| Formula | Symmetry | System | Theory | Remark | Atomic volume [Å^3/atom] | measured |
|---|---|---|---|---|---|---|
| alpha-AsGaO4 | - | -1.5% biaxial strain in the (11-20) plane | GGA-PBE | - | 14 | unstrained AsGaO4 (P3121): volume = 13.63 Å³/atom (293 K, diffraction) |
| B2 AuZn | - | - | GGA-PBE | - | 16 | volume = 15.58 Å³/atom (diffraction) |
| rutile-type O2W | - | - | r²SCAN | - | 11 | O2W (P21/c): volume = 11.09 Å³/atom (diffraction) |
| TiTaSi2 | Pm | at 7.5 GPa | PET-MAD-S 1.6 (machine-learned potential) | doubtful: the cells may differ in a second way, such as a distortion that only some of them made, so their differences needn't come from the stated change | 14 | - |
| VSnTe4 | P-3m1 | - | PBE+D3(BJ) | - | 27 | - |
| 1T-S2Sn | - | -2.4% biaxial strain in the (0001) plane | PBE+D3(BJ) | - | 22 | - |
| Ba2CuTeSe6 | I4/m | at 1 GPa | PET-OMat-S (machine-learned potential) | - | 29 | - |
| I8TiZr | C2 | -1.5% biaxial strain in the (100) plane | DFT-LDA | - | 34 | - |